Calculated properties

Formula; Space group; System; experiment; Method; V/N [A^3/atom]
cuprite (Cu2O); -; -; volume = 12.97 Å³/atom (diffraction); MACE-MPA-0+D3(BJ) (machine-learned potential); 13
rhombohedral CsLuO2; R-3m; -; -; r²SCAN; 18
MnIr3; Pm-3m; -; -; r²SCAN; 14
cubic TaNiSi; F-43m; biaxial ε∥ = +1%, (001) plane; -; GGA-PBEsol; 15
trigonal ordered Sc0.5Ga0.5N; P3m1; uniaxial [1-100] strain of -4.5%; -; GGA-PBEsol; 13
rhombohedral SnSi6C7; R3m; -; -; PET-OMAD-S (machine-learned potential); 11
trigonal ordered GaTe0.75Se0.25; P3m1; -; -; LDA; 27
Nb3Mo; Fm-3m; -; -; LDA; 16
orthorhombic O; Cmcm; under 3 GPa; -; r²SCAN+D4; 10
tetragonal Y2AsN; P4/mmm; -; -; GGA-PBEsol; 19
orthorhombic SrNi2Zn2; Fmmm; -; -; GGA-PBEsol; 17
phi-AgIn2; I4/mcm; -2% biaxial strain in the (001) plane; unstrained AgIn2 (I4/mcm): volume = 22.17 Å³/atom (diffraction); HSE; 22
trigonal In3BN2P2; P3m1; -; -; AM05; 17
monoclinic Al2Se5; C2/m; uniaxial [010] strain of -1%; -; r²SCAN+D3(BJ); 25
orthorhombic ordered Mg0.4Cd0.6Se0.4Te0.6; Imm2; under 2 GPa; -; SevenNet-l3i5 (machine-learned potential); 31
CdIr2Sn2; P-3m1; +2% biaxial strain in the (0001) plane; -; r²SCAN; 20